DFT results

LaPd2Au in P4/mmm by PET-OMAD-S (machine-learned potential) (remark: without LO-TO splitting) -> ω_max(Γ) 134 cm⁻¹
rhombohedral ZrTaC in R3m, no. 160 by DFT (LDA) -> volume per atom 15 Å³/atom
rhombohedral Na2CaGeCl6 in R3, no. 146 by DFT-r2SCAN -> a-axis length 6.927 Å, c lattice constant 18.55 Å, density 2.400 g/cc, average nearest-neighbour interatomic distance 2.702 Å, shortest Cl–neighbor distance in the first coordination shell 2.679 Å, d_max from Cl to its first coordination shell 2.872 Å
cubic perovskite LaFeO3 by DFT-PBEsol -> DOS within ~0.2 eV of EF 0.489 states/eV per atom, spin polarization around the Fermi energy -65.07 %, highest spin magnetic moment among all atomic sites 2.312 Bohr magnetons; vs experiment: LaFeO3 (Pnma): ordered moment 4.6 μB (for Fe)
trigonal HgSe in P3221, no. 154, -2.25% uniaxial strain along [1-100] by SevenNet-l3i5 (machine-learned potential) -> strain energy per atom 0.468 meV atom⁻¹, uniaxial stress (+ tensile, − compressive) -0.228 GPa
tetragonal Hf2ZnGa in P4/mmm, no. 123 by DFT-r2SCAN -> volume per atom 18 Å³/atom
tetragonal Nb2GaSb3 in P-4m2, no. 115 by PET-OMAD-S (machine-learned potential) (remark: without LO-TO splitting) -> ω_max(Γ) 237 cm⁻¹
Cu2ZnI4 in I-42m by DSH -> calculated minimum vertical band gap 4.219 eV; vs experiment: Cu2ZnI4 (I-42m): band gap 3.1 eV (film, optical absorption)
rhombohedral AgYSSe in R3m, no. 160 by DFT-PBEsol -> volume per atom 22 Å³/atom
tetragonal Ba2GaO3Br in P4/nmm, no. 129 by DFT-r2SCAN -> volume per atom 19 Å³/atom
tetragonal Bi2O2Te in I4/mmm, no. 139, +3% uniaxial strain along [001] by DFT-PBEsol (remark: without LO-TO splitting) -> ω_max(Γ) 398 cm⁻¹
GaAl3As3Sb in P3m1, -1.2% biaxial strain in the (0001) plane by B1WC -> calculated minimum vertical band gap 1.043 eV, strain energy per atom 3.694 meV atom⁻¹, average of the two in-plane principal stresses (tension taken as positive) -1.978 GPa